Compound & Space group & Case & Theory & Remark & Result & measured \\
\hline
monoclinic In5N2As3 & C2 & -0.5% (001) biaxial strain & LDA & - & volume 22 Å³ per atom & - \\
trigonal SnSe2 & P-3m1 & in the PtSe2 lattice & PBE+D3(BJ) & - & lowest optical phonon at the zone centre (negative if imaginary) 184.1 cm⁻¹ & - \\
Hf2ZrTaO8 & Pmm2 & +0.5% biaxial strain in the (001) plane & PBE & - & longest distance from Ta to its first shell of neighbours 2.054 Å; strain normal to the (001) plane -0.224 % & - \\
tetragonal NbAsO5 & P4/nmm & +2% [110] uniaxial strain & RPBE & - & electron effective mass 0.47 electron masses & - \\
TiTaCSi & R3m & - & LDA & doubtful: it includes the strain energy of another functional's geometry & formation energy -0.6 eV per atom & - \\
hcp La & - & +0.8% (0001) biaxial strain & revPBE+D3(BJ) & - & volume 37 Å³ per atom & unstrained La (Fm-3m): volume 37.13 Å³/atom (diffraction) \\
orthorhombic GaB3N2P2 & Imm2 & (010)-plane biaxial strain: +1.6%, cell clamped out of plane & MACE-MPA-0+D3(BJ) (machine-learned potential) & doubtful: it relaxed to a cell whose proportions differ from the given one's by over 8%; without LO-TO splitting & highest zone-center phonon 1062 cm⁻¹ & - \\
orthorhombic NbMoTiVSi4 & Pmm2 & -1.2% (010) biaxial strain & r2SCAN & - & density of states within about 0.2 eV of the Fermi level 0.474 states/eV per atom & - \\
RhCo & Fd-3m & - & PBE & - & density of states within about 0.4 eV of the Fermi level 1.362 states/eV per atom; spin polarisation near the Fermi level -35.23 %; largest spin moment on one atom 1.887 μB; energy relative to the R-3m order -4.809 meV/atom & - \\
cubic perovskite BaTiO3 & - & - & GW (G0W0@PBE) & - & calculated band gap 3.0 eV & band gap 3.41 eV (thermal gap from high-temperature equilibrium conductivity (above 600 C), conductivity minimum vs PO2) \\
InCr3O4Cl4 & - & two-dimensional structure, both in-plane lattice constants changed by -0.75% & PBE & - & largest spin moment on one atom 3.092 μB & - \\
defect chalcopyrite CdGa2Se4 & - & -1% (001) biaxial strain & HSE06@PBE & - & calculated band gap 2.3 eV & unstrained CdGa2Se4 (I-4): band gap 2.43 eV \\
orthorhombic ordered Na0.5Li0.5C & Imm2 & (010)-plane biaxial strain: +3%, cell clamped out of plane & PET-OMAD-S (machine-learned potential) & - & lowest optical phonon at the zone centre (negative if imaginary) 154.2 cm⁻¹ & - \\
orthorhombic Ti4TaCN4 & Imm2 & - & SevenNet-0 (machine-learned potential) & - & lowest optical phonon at the zone centre (negative if imaginary) 99.19 cm⁻¹ & - \\
Sb2Te3 & - & two-dimensional structure, uniaxial ε = -1.6% along the shortest lattice translation & GLLB-SC & - & calculated smallest direct gap 1.454 eV & - \\
TbCo4Ni3O12 & Im-3 & - & PBE+U & - & formation energy -1.5 eV per atom & - \\